How well do first-principles methods describe C2H4O6P2Sn2 (P21/c)?

Volume
- calculated, r2SCAN+rVV10: 12.17 Å³/atom
- measured: 12.44 Å³/atom (293 K, diffraction)